Relaxed structures from a DFT study of interstitial Co in Sb2Te3 (R-3m)

They can include metastable forms and reference structures, such as a clean host or a free molecule. Learned potentials proposed many of the starting structures, and made any amorphous part.

A periodic cell (CoSb20Te30, charge +1, atomic moments summing to 1.9 μB), relaxed in r2SCAN+rVV10 with forces of up to 0.21 eV/Å left:
51
Lattice="10.7161 -3.7122 0 -4.2864 2.4748 -10.3073 0 14.8487 0" pbc="T T T"
Te 0.002 9.903 -10.293
Te 4.311 9.882 -10.294
Te -2.107 13.609 -10.295
Te 2.113 13.575 -10.269
Sb 2.229 1.337 -8.489
Sb -2.142 8.515 -8.469
Sb 4.168 12.456 -8.461
Sb -2.135 16.171 -8.429
Sb 6.42 1.215 -8.333
Sb 0.035 4.943 -8.337
Sb 4.317 5.002 -8.315
Sb 2.14 8.686 -8.326
Sb 6.439 8.726 -8.23
Sb -0.079 12.466 -8.072
Te 4.239 0.026 -6.682
Te -2.163 3.732 -6.664
Te 2.15 3.724 -6.665
Te 6.419 3.709 -6.657
Te -0.019 7.413 -6.665
Te 4.257 7.451 -6.606
Te 2.145 11.166 -6.59
Te 6.485 11.178 -6.573
Te -2.25 10.908 -6.495
Te -0.049 15.003 -6.548
Co -2.086 13.393 -6.196
Te 6.47 -1.251 -3.718
Te -0.003 2.475 -3.69
Te 4.295 2.474 -3.71
Te 8.588 2.486 -3.683
Te 2.175 6.185 -3.664
Te 0.043 9.874 -3.666
Te 4.317 9.868 -3.677
Te 2.166 13.552 -3.72
Te 6.429 6.146 -3.644
Te 8.609 9.827 -3.599
Sb 2.132 1.229 -2.076
Sb 8.546 -2.426 -1.994
Sb 6.41 1.29 -2.035
Sb 0.027 5.031 -1.997
Sb 8.579 4.964 -1.955
Sb 6.398 8.609 -1.965
Sb 2.151 8.671 -1.951
Sb 4.265 12.397 -2.028
Sb 4.287 4.982 -1.914
Sb 0.055 12.311 -1.915
Te 0.003 0.003 -0.015
Te 4.288 0.009 -0.036
Te 8.571 0.019 -0.003
Te 2.123 3.67 -0.022
Te 6.439 3.718 -0.006
Te 0.006 7.421 -0.005

A periodic cell (CoSb20Te30, charge +1, atomic moments summing to 1.9 μB), relaxed in r2SCAN+rVV10 with forces of up to 0.15 eV/Å left:
51
Lattice="10.7161 -3.7122 0 -4.2864 2.4748 -10.3073 0 14.8487 0" pbc="T T T"
Te 4.287 9.895 -10.291
Te -2.108 13.599 -10.284
Te 2.126 13.577 -10.286
Te -4.274 17.314 -10.298
Sb 2.264 1.299 -8.49
Sb 0.02 4.937 -8.354
Sb -2.134 8.523 -8.437
Sb 6.381 8.654 -8.381
Sb 4.19 12.435 -8.4
Sb -2.147 16.16 -8.376
Sb 6.433 1.217 -8.341
Sb 4.299 4.975 -8.331
Sb 2.116 8.697 -8.337
Sb -0.11 12.497 -8.034
Te 4.256 0.02 -6.659
Te 2.15 3.713 -6.675
Te 6.418 3.714 -6.658
Te -0.022 7.415 -6.663
Te -2.169 3.749 -6.639
Te 4.232 7.445 -6.642
Te -2.319 11.022 -6.551
Te 6.514 11.093 -6.609
Te 2.115 11.17 -6.574
Te -0.008 15.108 -6.491
Co -1.934 13.501 -6.141
Te 6.483 -1.268 -3.702
Te 0.019 2.462 -3.699
Te 4.305 2.461 -3.696
Te 8.573 2.483 -3.691
Te 2.164 6.186 -3.687
Te 6.409 6.151 -3.657
Te 0.021 9.877 -3.674
Te 4.309 9.87 -3.683
Te 2.176 13.559 -3.693
Te 8.624 9.822 -3.591
Sb 8.544 -2.45 -1.971
Sb 2.16 1.229 -2.038
Sb 6.408 1.28 -2.011
Sb 0.018 4.984 -2.042
Sb 8.57 4.963 -1.966
Sb 6.359 8.622 -1.989
Sb 2.131 8.654 -1.969
Sb 4.305 12.388 -2.007
Sb 4.277 4.991 -1.914
Sb 0.086 12.311 -1.91
Te 4.296 0 -0.036
Te 8.586 0.012 -0.008
Te 2.124 3.689 -0.016
Te 6.423 3.722 -0.006
Te -0.005 7.405 -0.029
Te 4.27 7.438 -0.01

A periodic cell (CoSb20Te30, atomic moments summing to 1.1 μB), relaxed in r2SCAN+rVV10 with forces of up to 0.11 eV/Å left:
51
Lattice="10.7161 -3.7122 0 -4.2864 2.4748 -10.3073 0 14.8487 0" pbc="T T T"
Te -4.272 2.472 -10.278
Te 0.014 2.459 -10.284
Te 4.274 2.469 -10.266
Te -2.153 6.2 -10.273
Te 2.132 6.205 -10.29
Te 2.169 13.607 -10.288
Sb 6.395 8.624 -8.444
Sb 0.108 12.291 -8.385
Sb 2.146 1.217 -8.343
Sb 6.44 1.256 -8.275
Sb -0.016 4.963 -8.304
Sb 4.24 4.964 -8.265
Sb -2.162 8.693 -8.335
Sb 4.336 12.35 -8.299
Sb -2.112 16.172 -8.31
Sb 2.158 8.654 -8.234
Co -2.111 13.536 -8.03
Te 4.278 0.004 -6.609
Te 2.095 3.687 -6.612
Te 6.396 3.765 -6.598
Te -0.049 7.47 -6.608
Te 6.514 11.105 -6.592
Te -2.16 11.217 -6.584
Te -0.077 14.824 -6.593
Te -2.156 3.833 -6.546
Te 4.202 7.418 -6.547
Te 2.218 11.129 -6.533
Te 6.518 -1.215 -3.689
Te 0.041 2.45 -3.661
Te 4.322 2.455 -3.66
Te 8.582 2.474 -3.664
Te 2.139 6.094 -3.723
Te 6.426 6.172 -3.68
Te -0.01 9.899 -3.685
Te 4.271 9.889 -3.715
Te 8.541 9.903 -3.687
Te 2.171 13.623 -3.656
Sb 8.573 -2.471 -1.963
Sb 2.143 1.245 -1.959
Sb 4.28 4.929 -1.967
Sb 0.005 4.955 -1.961
Sb 8.558 4.957 -1.975
Sb 2.125 8.599 -2.027
Sb 6.414 8.664 -1.989
Sb -0.055 12.393 -1.97
Sb 4.348 12.393 -2.021
Sb 6.441 1.26 -1.921
Te 2.168 11.141 -0.207
Te 10.696 3.684 -0.012
Te 4.259 7.428 -0.017
Te 8.548 7.456 -0.008

A periodic cell (CoSb20Te30, atomic moments summing to 1.1 μB), relaxed in r2SCAN+rVV10 with forces of up to 0.16 eV/Å left:
51
Lattice="10.7161 -3.7122 0 -4.2864 2.4748 -10.3073 0 14.8487 0" pbc="T T T"
Te 4.284 9.887 -10.302
Te 2.15 13.567 -10.297
Te -4.258 17.296 -10.285
Sb 2.199 1.272 -8.457
Sb 6.415 1.214 -8.366
Sb -0.002 4.937 -8.358
Sb 4.278 4.965 -8.352
Sb -2.156 8.59 -8.417
Sb 6.399 8.635 -8.384
Sb 4.189 12.411 -8.394
Sb 2.1 8.699 -8.34
Sb -2.164 16.091 -8.31
Sb -0.176 12.523 -8.006
Te 4.257 0.003 -6.66
Te 2.145 3.719 -6.681
Te 6.426 3.724 -6.677
Te -0.046 7.424 -6.666
Te 4.23 7.445 -6.654
Te -2.177 3.739 -6.643
Te 6.564 11.039 -6.612
Te 2.101 11.175 -6.58
Te -2.314 11.105 -6.505
Te 0.059 15.176 -6.34
Co -1.788 13.578 -6.144
Te 6.488 -1.298 -3.703
Te 4.317 2.442 -3.703
Te 0.053 2.485 -3.707
Te 8.582 2.464 -3.696
Te 2.153 6.177 -3.694
Te 6.422 6.172 -3.678
Te 0.018 9.868 -3.689
Te 4.313 9.872 -3.694
Te 2.183 13.549 -3.701
Te 8.616 9.825 -3.646
Sb 8.545 -2.489 -1.967
Sb 2.155 1.251 -2.032
Sb 6.392 1.257 -2.011
Sb -0.001 4.967 -2.026
Sb 8.555 4.961 -1.98
Sb 6.364 8.641 -1.982
Sb 2.131 8.657 -1.973
Sb 4.292 12.378 -2.005
Sb 4.272 5.021 -1.926
Sb 0.072 12.328 -1.941
Te 4.296 -0.011 -0.033
Te 8.576 0.002 -0.003
Te 2.127 3.703 -0.008
Te 6.417 3.718 -0.012
Te -0.008 7.408 -0.035
Te 4.278 7.423 -0.041
Te 2.174 11.116 -0.014

A periodic cell (CoSb20Te30, charge +2, atomic moments summing to 2.6 μB), relaxed in r2SCAN+rVV10 with forces of up to 0.19 eV/Å left:
51
Lattice="10.7161 -3.7122 0 -4.2864 2.4748 -10.3073 0 14.8487 0" pbc="T T T"
Te -4.265 2.482 -10.296
Te 4.308 2.53 -10.288
Te -2.155 6.161 -10.303
Te -0.029 9.889 -10.295
Te 2.143 13.6 -10.257
Sb 2.261 1.351 -8.462
Sb 4.165 12.45 -8.467
Sb -2.146 8.467 -8.45
Sb 6.402 8.645 -8.409
Sb -2.168 16.138 -8.418
Sb 6.436 1.198 -8.28
Sb 0.039 4.917 -8.332
Sb 4.309 4.993 -8.287
Sb 2.126 8.651 -8.324
Sb 0.002 12.373 -8.281
Te 4.255 0.02 -6.66
Te -0.029 7.417 -6.656
Te -2.148 3.717 -6.644
Te 2.152 3.728 -6.627
Te 6.421 3.719 -6.623
Te 4.278 7.466 -6.633
Te -2.204 11.123 -6.632
Te 6.467 11.102 -6.634
Te 2.138 11.151 -6.644
Te 0 14.89 -6.6
Co -2.1 13.593 -5.907
Te 6.469 -1.232 -3.69
Te 0.008 2.464 -3.686
Te 4.298 2.472 -3.697
Te 8.576 2.476 -3.701
Te 2.168 6.182 -3.707
Te 6.424 6.169 -3.675
Te 0.012 9.887 -3.671
Te 4.299 9.878 -3.69
Te 2.173 13.57 -3.709
Te 8.589 9.892 -3.41
Sb 2.148 1.212 -2.053
Sb 0.023 5.02 -2.053
Sb 6.409 1.292 -1.987
Sb 8.565 4.948 -1.974
Sb 4.289 4.95 -1.959
Sb 2.125 8.659 -1.998
Sb 4.27 12.394 -2.049
Sb 8.559 -2.336 -1.943
Sb 6.315 8.572 -1.942
Sb 0.081 12.284 -1.871
Te 4.299 0.005 -0.014
Te 6.431 3.72 -0.011
Te 10.7 3.697 -0.03
Te 8.563 7.42 -0.017
Te 2.188 11.12 0

A periodic cell (CoSb20Te30, charge +2, atomic moments summing to 2.5 μB), relaxed in r2SCAN+rVV10 with forces of up to 0.16 eV/Å left:
51
Lattice="10.7161 -3.7122 0 -4.2864 2.4748 -10.3073 0 14.8487 0" pbc="T T T"
Te 2.164 6.222 -10.3
Te 0.013 9.913 -10.273
Te 2.141 13.627 -10.276
Sb 6.412 8.684 -8.428
Sb 0.003 12.45 -8.356
Sb 2.154 1.243 -8.327
Sb 6.438 1.192 -8.344
Sb 4.314 4.932 -8.286
Sb 0.015 4.976 -8.342
Sb -2.168 8.639 -8.29
Sb 2.113 8.736 -8.328
Sb 4.242 12.379 -8.331
Sb -2.123 16.105 -8.35
Te 4.286 0.012 -6.629
Te -2.146 3.722 -6.634
Te 6.42 3.693 -6.617
Te 2.144 3.756 -6.631
Te -0.022 7.468 -6.62
Te 4.347 7.514 -6.563
Te 6.42 11.085 -6.626
Te -2.221 11.222 -6.613
Te 2.08 11.198 -6.618
Te -0.012 14.895 -6.631
Co 6.445 8.671 -5.102
Te 4.333 9.853 -3.756
Te 8.542 9.891 -3.752
Te 6.445 -1.183 -3.696
Te -0.001 2.467 -3.689
Te 4.289 2.501 -3.678
Te 8.575 2.491 -3.699
Te 2.165 6.178 -3.698
Te 6.443 6.225 -3.728
Te 0.057 9.881 -3.712
Te 2.174 13.619 -3.7
Sb 8.547 -2.4 -1.988
Sb 2.13 1.257 -1.972
Sb 6.422 1.319 -1.97
Sb -0.003 4.972 -2.022
Sb 4.262 4.959 -1.955
Sb 8.62 4.977 -1.996
Sb 2.127 8.617 -1.971
Sb 6.432 8.677 -2.009
Sb 0.035 12.347 -2.006
Sb 4.324 12.44 -2.037
Te 0.001 7.435 -0.058
Te 4.281 0 -0.008
Te 8.577 0.024 -0.005
Te 2.15 3.748 -0.011
Te 8.571 7.446 -0.021
Te 10.699 11.142 -0.022
Te 2.132 11.163 -0.047

A periodic cell (CoSb38Te57, charge -1), relaxed in r2SCAN+rVV10:
96
Lattice="-4.2864 9.8991 -10.3073 -15.0026 3.7122 0 -4.2864 12.3739 10.3073" pbc="T T T"
Sb -17.144 12.365 -8.38
Sb -12.864 12.372 -8.377
Sb -8.582 12.37 -8.375
Te -4.286 7.432 -6.691
Te -10.712 11.14 -6.687
Te -6.427 11.134 -6.692
Te -14.981 11.152 -6.684
Te -17.154 14.829 -6.693
Te -12.844 14.871 -6.677
Te -8.566 14.863 -6.686
Te -6.419 6.124 -3.719
Te -10.715 6.176 -3.675
Te -17.128 9.916 -3.677
Te -12.848 9.895 -3.677
Te -8.567 9.9 -3.691
Te -4.275 9.902 -3.677
Te -15.003 13.625 -3.686
Te -10.744 13.643 -3.702
Te -6.409 13.618 -3.68
Te -17.075 17.347 -3.697
Te -8.553 17.326 -3.672
Te -12.836 17.351 -3.687
Sb -4.274 4.947 -2.013
Sb -12.844 4.95 -1.985
Sb -8.545 4.957 -1.995
Sb -6.404 8.627 -2.027
Sb -14.982 8.675 -1.982
Sb -10.688 8.668 -2.004
Sb -17.102 12.378 -1.996
Sb -12.823 12.381 -1.988
Sb -8.579 12.41 -2.022
Sb -19.214 16.115 -2.014
Sb -14.968 16.085 -1.984
Sb -10.694 16.089 -1.981
Sb -6.401 16.094 -1.996
Sb -17.124 19.794 -1.977
Sb -12.845 19.794 -1.993
Sb -8.56 19.795 -1.977
Te -6.407 11.137 -0.211
Te -8.557 7.401 -0.052
Te -4.285 7.394 -0.065
Te -10.711 11.14 -0.062
Te -8.571 14.847 -0.05
Te -10.708 3.715 -0.03
Te -6.417 3.739 -0.019
Te -2.14 3.716 -0.03
Te -12.846 7.423 -0.028
Te -14.986 11.133 -0.029
Te -12.82 14.828 -0.013
Te -17.107 14.865 -0.047
Te -15 18.544 0.001
Te -19.252 18.562 -0.039
Te -10.72 18.556 -0.023
Te -21.419 22.258 -0.019
Te -17.131 22.284 -0.019
Te -12.869 22.276 -0.013
Sb -15.014 6.172 1.923
Sb -4.235 9.847 1.86
Sb -8.566 9.857 1.892
Sb -10.678 13.575 1.944
Sb -6.412 13.578 1.914
Sb -17.172 17.29 1.94
Sb -12.859 17.296 1.936
Sb -15.021 21.016 1.943
Sb -10.728 21.018 1.94
Sb -10.728 6.202 1.977
Sb -6.427 6.214 1.956
Sb -17.125 9.905 1.96
Sb -12.832 9.86 1.97
Sb -14.998 13.566 1.981
Sb -8.546 17.31 1.963
Sb -19.323 21.022 1.973
Co -6.386 11.043 2.298
Te -14.999 8.643 3.618
Te -12.808 12.36 3.632
Te -10.691 16.047 3.619
Te -15.007 16.068 3.627
Te -17.155 19.765 3.629
Te -12.857 19.778 3.624
Te -10.774 8.615 3.696
Te -6.412 8.74 3.681
Te -17.046 12.324 3.698
Te -8.446 12.289 3.659
Te -19.346 16.026 3.651
Te -6.421 16.181 3.686
Te -14.972 11.128 6.64
Te -10.702 11.174 6.634
Te -17.143 14.842 6.645
Te -12.865 14.836 6.624
Te -8.549 14.81 6.622
Te -19.292 18.563 6.644
Te -6.423 11.13 6.657
Sb -14.967 13.624 8.323
Sb -10.706 13.62 8.323
Sb -6.422 13.628 8.332
Te -19.285 16.076 10.285

A periodic cell (CoSb38Te57, atomic moments summing to 1.4 μB), relaxed in r2SCAN+rVV10:
96
Lattice="-4.2864 9.8991 -10.3073 -15.0026 3.7122 0 -4.2864 12.3739 10.3073" pbc="T T T"
Sb -12.88 12.343 -8.369
Sb -8.577 12.348 -8.358
Sb -17.175 12.386 -8.363
Te -4.297 7.427 -6.681
Te -15.017 11.14 -6.687
Te -10.728 11.122 -6.68
Te -6.427 11.129 -6.682
Te -17.142 14.842 -6.676
Te -12.856 14.809 -6.668
Te -8.586 14.836 -6.674
Te -10.723 6.2 -3.658
Te -6.416 6.212 -3.659
Te -12.854 9.903 -3.66
Te -8.565 9.901 -3.657
Te -10.71 13.624 -3.654
Te -6.426 13.616 -3.661
Te -17.167 17.306 -3.665
Te -12.869 17.34 -3.696
Te -8.568 17.321 -3.669
Te -17.136 9.903 -3.644
Te -4.277 9.895 -3.646
Te -15.003 13.618 -3.644
Sb -12.871 4.972 -1.965
Sb -8.57 4.975 -1.99
Sb -4.27 4.992 -1.961
Sb -14.975 8.662 -1.97
Sb -10.705 8.669 -1.977
Sb -6.419 8.669 -1.972
Sb -17.135 12.364 -1.953
Sb -12.849 12.382 -1.984
Sb -8.569 12.384 -1.981
Sb -19.297 16.087 -1.988
Sb -15.041 16.09 -1.952
Sb -10.671 16.108 -1.967
Sb -6.421 16.096 -1.975
Sb -17.142 19.783 -2.001
Sb -12.866 19.796 -2.003
Sb -8.583 19.795 -1.991
Te -10.716 3.747 0.004
Te -6.431 3.717 -0.014
Te -2.145 3.692 -0.028
Te -12.845 7.431 0
Te -8.575 7.417 -0.014
Te -4.288 7.446 0.008
Te -14.976 11.123 0.021
Te -10.729 11.146 -0.02
Te -6.435 11.139 -0.003
Te -12.853 14.846 -0.002
Te -17.162 14.851 0.002
Te -8.577 14.853 -0.022
Te -19.28 18.564 -0.025
Te -14.991 18.571 -0.031
Te -10.716 18.563 -0.015
Te -21.461 22.295 -0.042
Te -17.154 22.262 -0.031
Te -12.862 22.283 -0.021
Sb -14.997 6.178 1.94
Sb -8.574 9.904 1.879
Sb -15.011 13.613 1.949
Sb -17.129 17.338 1.941
Sb -12.868 17.323 1.949
Sb -8.595 17.325 1.944
Sb -19.306 21.047 1.935
Sb -15.017 21.039 1.942
Sb -10.732 21.034 1.944
Sb -10.688 6.184 1.974
Sb -6.46 6.152 1.977
Sb -17.16 9.893 1.958
Sb -12.85 9.911 1.976
Sb -4.3 9.926 1.996
Sb -10.753 13.595 1.953
Sb -6.406 13.603 1.956
Te -15.005 8.661 3.631
Te -17.151 12.373 3.636
Te -12.867 12.386 3.648
Te -19.265 16.113 3.642
Te -15.011 16.095 3.629
Te -10.725 16.081 3.623
Te -6.435 16.085 3.625
Te -17.156 19.811 3.615
Te -12.873 19.806 3.627
Te -10.634 8.704 3.731
Te -6.538 8.727 3.714
Te -8.571 12.313 3.658
Co -8.565 9.89 5.239
Te -6.467 11.137 6.536
Te -15.002 11.149 6.649
Te -10.658 11.105 6.567
Te -8.583 14.896 6.645
Te -17.152 14.86 6.654
Te -12.853 14.871 6.653
Te -19.296 18.581 6.651
Sb -14.999 13.631 8.327
Sb -6.46 13.635 8.317
Sb -10.688 13.667 8.328
Te -4.303 12.379 10.28

A periodic cell (CoSb38Te57, charge +2, atomic moments summing to 2.6 μB), relaxed in r2SCAN+rVV10:
96
Lattice="-4.2864 9.8991 -10.3073 -15.0026 3.7122 0 -4.2864 12.3739 10.3073" pbc="T T T"
Te -19.286 13.619 -10.28
Sb -12.913 12.328 -8.337
Sb -8.556 12.336 -8.323
Sb -17.163 12.367 -8.341
Te -4.281 7.421 -6.655
Te -10.716 11.141 -6.652
Te -17.143 14.844 -6.658
Te -12.851 14.82 -6.701
Te -8.595 14.831 -6.689
Te -15.01 11.116 -6.647
Te -6.414 11.13 -6.645
Te -10.73 6.176 -3.666
Te -6.445 6.186 -3.674
Te -17.149 9.905 -3.66
Te -12.866 9.916 -3.668
Te -8.585 9.903 -3.671
Te -4.293 9.898 -3.668
Te -15.01 13.619 -3.68
Te -10.731 13.626 -3.669
Te -6.442 13.604 -3.673
Te -17.162 17.341 -3.687
Te -12.869 17.335 -3.663
Te -8.565 17.336 -3.636
Sb -15.067 16.097 -2.064
Sb -8.577 4.946 -2.006
Sb -12.855 4.965 -1.958
Sb -4.286 4.986 -1.999
Sb -14.976 8.7 -1.956
Sb -10.713 8.665 -1.997
Sb -6.431 8.671 -1.991
Sb -17.147 12.371 -1.979
Sb -12.861 12.386 -1.996
Sb -8.582 12.384 -1.99
Sb -19.316 16.077 -1.986
Sb -10.702 16.109 -1.995
Sb -6.427 16.078 -1.993
Sb -17.19 19.829 -1.992
Sb -12.881 19.768 -1.932
Sb -8.43 19.752 -1.825
Te -10.72 3.701 -0.011
Te -6.431 3.689 0.009
Te -2.146 3.776 0.027
Te -12.864 7.432 -0.002
Te -8.59 7.41 -0.036
Te -4.285 7.423 -0.023
Te -10.741 11.14 -0.03
Te -6.436 11.142 -0.042
Te -15.013 11.152 -0.002
Te -17.147 14.854 -0.028
Te -12.883 14.866 0.017
Te -8.585 14.864 -0.026
Te -19.282 18.566 -0.025
Te -15.024 18.552 0.018
Te -10.732 18.557 0.008
Te -21.383 22.244 0.017
Te -17.142 22.265 -0.011
Te -12.87 22.268 0.009
Sb -6.458 5.998 1.809
Sb -10.889 13.673 1.813
Sb -17.04 17.38 1.84
Sb -8.634 9.866 1.862
Sb -4.304 9.883 1.888
Sb -6.466 13.636 1.877
Sb -15.005 6.188 1.979
Sb -10.736 6.171 1.958
Sb -17.166 9.932 2.006
Sb -12.898 9.894 1.96
Sb -15.053 13.609 1.974
Sb -8.585 17.324 1.969
Sb -12.848 17.351 2.017
Sb -19.262 20.992 1.998
Sb -10.716 21.026 1.971
Sb -14.997 21.081 1.973
Te -10.711 8.665 3.614
Te -6.442 8.692 3.607
Te -12.88 12.399 3.615
Te -8.55 12.361 3.599
Te -15.019 16.102 3.639
Te -10.726 16.078 3.628
Te -6.436 16.073 3.626
Te -17.122 19.781 3.644
Te -15.004 8.675 3.663
Te -17.183 12.397 3.658
Te -19.358 16.05 3.651
Te -12.864 19.82 3.669
Co -6.478 11.11 4.451
Te -15.005 11.145 6.634
Te -10.72 11.129 6.636
Te -12.855 14.843 6.633
Te -17.153 14.844 6.683
Te -8.56 14.858 6.668
Te -19.303 18.582 6.679
Te -6.396 11.171 6.93
Sb -14.973 13.638 8.339
Sb -10.7 13.555 8.282
Sb -6.413 13.793 8.461

A periodic cell (CoSb38Te57, charge +1, atomic moments summing to 1.9 μB), relaxed in r2SCAN+rVV10:
96
Lattice="-4.2864 9.8991 -10.3073 -15.0026 3.7122 0 -4.2864 12.3739 10.3073" pbc="T T T"
Sb -17.157 12.381 -8.343
Sb -12.869 12.351 -8.345
Sb -8.57 12.367 -8.327
Te -4.287 7.421 -6.633
Te -15.01 11.134 -6.642
Te -10.716 11.133 -6.635
Te -6.421 11.139 -6.632
Te -12.862 14.825 -6.633
Te -17.136 14.853 -6.643
Te -8.584 14.85 -6.635
Te -10.725 6.188 -3.704
Te -6.424 6.191 -3.705
Te -17.135 9.903 -3.69
Te -12.855 9.905 -3.705
Te -8.565 9.895 -3.713
Te -4.276 9.893 -3.703
Te -15.002 13.617 -3.689
Te -10.709 13.623 -3.698
Te -6.425 13.613 -3.708
Te -17.147 17.315 -3.705
Te -8.559 17.318 -3.696
Te -12.849 17.354 -3.73
Sb -12.871 4.956 -1.986
Sb -8.573 4.951 -2.021
Sb -4.277 4.977 -1.987
Sb -14.984 8.664 -1.989
Sb -10.718 8.662 -2.017
Sb -6.428 8.66 -2.01
Sb -17.153 12.368 -1.992
Sb -12.857 12.388 -2.014
Sb -8.572 12.376 -2.017
Sb -19.297 16.082 -2.013
Sb -15.028 16.107 -1.995
Sb -10.659 16.098 -1.967
Sb -6.423 16.086 -1.991
Sb -17.148 19.774 -1.984
Sb -12.844 19.802 -1.964
Sb -8.557 19.776 -1.983
Te -10.713 3.728 0.002
Te -6.429 3.713 -0.015
Te -2.141 3.703 -0.03
Te -12.848 7.431 -0.01
Te -8.57 7.415 -0.029
Te -4.29 7.435 -0.007
Te -14.99 11.132 0.007
Te -10.722 11.143 -0.024
Te -6.426 11.145 -0.027
Te -12.851 14.845 0.005
Te -8.574 14.849 -0.029
Te -17.149 14.856 -0.011
Te -19.286 18.556 -0.016
Te -15.001 18.559 -0.007
Te -10.714 18.559 -0.004
Te -21.446 22.284 -0.032
Te -17.146 22.267 -0.019
Te -12.858 22.281 -0.005
Sb -8.585 9.894 1.866
Sb -14.991 6.187 1.962
Sb -10.69 6.159 1.961
Sb -6.459 6.163 1.975
Sb -17.158 9.912 1.976
Sb -12.871 9.925 1.968
Sb -4.292 9.925 1.971
Sb -15.005 13.621 1.963
Sb -10.76 13.6 1.954
Sb -6.406 13.589 1.991
Sb -17.13 17.333 1.972
Sb -12.858 17.324 1.984
Sb -8.579 17.312 1.978
Sb -19.281 21.039 1.968
Sb -15.002 21.042 1.978
Sb -10.71 21.038 1.988
Te -15 8.67 3.666
Te -10.647 8.699 3.702
Te -6.49 8.692 3.699
Te -8.578 12.306 3.695
Te -17.16 12.381 3.668
Te -12.874 12.388 3.672
Te -19.281 16.097 3.682
Te -15.006 16.091 3.677
Te -10.72 16.079 3.671
Te -6.428 16.081 3.668
Te -17.152 19.81 3.671
Te -12.862 19.804 3.68
Co -8.574 9.894 5.216
Te -14.989 11.137 6.614
Te -10.684 11.126 6.572
Te -6.465 11.118 6.565
Te -17.15 14.848 6.617
Te -12.846 14.848 6.61
Te -8.569 14.874 6.608
Te -19.294 18.565 6.618
Sb -14.994 13.607 8.306
Sb -10.68 13.64 8.32
Sb -6.452 13.649 8.324
Te -4.292 12.374 10.294

A periodic cell (CoSb38Te57, charge -1), relaxed in r2SCAN+rVV10:
96
Lattice="-4.2864 9.8991 -10.3073 -15.0026 3.7122 0 -4.2864 12.3739 10.3073" pbc="T T T"
Sb -17.139 12.376 -8.36
Sb -12.85 12.379 -8.357
Sb -8.574 12.376 -8.357
Te -6.432 11.138 -6.653
Te -17.151 14.839 -6.652
Te -4.289 7.431 -6.649
Te -10.713 11.141 -6.649
Te -14.983 11.158 -6.647
Te -12.851 14.876 -6.647
Te -8.572 14.869 -6.643
Te -6.418 6.131 -3.752
Te -10.71 6.171 -3.72
Te -17.124 9.914 -3.717
Te -12.847 9.899 -3.717
Te -8.563 9.891 -3.728
Te -4.271 9.898 -3.719
Te -15.003 13.621 -3.725
Te -10.739 13.638 -3.737
Te -6.406 13.613 -3.718
Te -17.085 17.342 -3.727
Te -8.544 17.323 -3.709
Te -12.83 17.352 -3.724
Sb -12.849 4.946 -2.006
Sb -8.553 4.948 -2.016
Sb -4.28 4.949 -2.028
Sb -6.409 8.624 -2.036
Sb -14.988 8.669 -2.002
Sb -10.696 8.661 -2.026
Sb -17.115 12.37 -2.014
Sb -12.832 12.375 -2.003
Sb -8.588 12.397 -2.036
Sb -19.223 16.102 -2.024
Sb -14.977 16.081 -2.015
Sb -10.699 16.075 -1.993
Sb -6.407 16.084 -2.018
Sb -17.135 19.797 -1.998
Sb -12.845 19.781 -2.004
Sb -8.562 19.787 -1.996
Te -6.413 11.133 -0.208
Te -8.553 7.393 -0.063
Te -4.286 7.397 -0.062
Te -10.717 11.144 -0.068
Te -8.571 14.845 -0.058
Te -10.707 3.711 -0.031
Te -6.417 3.737 -0.025
Te -2.138 3.716 -0.029
Te -12.849 7.424 -0.028
Te -14.994 11.137 -0.028
Te -12.822 14.83 -0.014
Te -17.1 14.864 -0.048
Te -15 18.541 0.007
Te -19.248 18.561 -0.043
Te -10.713 18.551 -0.018
Te -21.417 22.258 -0.013
Te -17.133 22.284 -0.021
Te -12.867 22.279 -0.01
Sb -15.006 6.179 1.94
Sb -8.564 9.867 1.891
Sb -4.238 9.859 1.882
Sb -10.674 13.589 1.946
Sb -6.41 13.586 1.931
Sb -10.717 6.21 1.994
Sb -6.416 6.216 1.961
Sb -17.122 9.917 1.99
Sb -12.827 9.866 1.986
Sb -14.992 13.572 2.011
Sb -17.163 17.292 1.957
Sb -12.853 17.301 1.958
Sb -8.534 17.312 1.991
Sb -19.313 21.026 2.001
Sb -15.013 21.02 1.962
Sb -10.72 21.024 1.959
Co -6.39 11.062 2.302
Te -15 8.646 3.657
Te -10.779 8.623 3.732
Te -6.411 8.737 3.698
Te -17.049 12.324 3.748
Te -8.468 12.311 3.682
Te -12.804 12.36 3.666
Te -19.354 16.026 3.698
Te -10.693 16.047 3.659
Te -15.008 16.069 3.669
Te -6.421 16.183 3.742
Te -17.156 19.771 3.671
Te -12.859 19.783 3.662
Te -14.967 11.121 6.596
Te -6.416 11.12 6.621
Te -10.687 11.159 6.599
Te -17.139 14.845 6.601
Te -12.858 14.821 6.588
Te -8.545 14.824 6.582
Te -19.287 18.554 6.601
Sb -14.981 13.618 8.305
Sb -10.709 13.605 8.302
Sb -6.432 13.625 8.31
Te -19.284 16.077 10.287
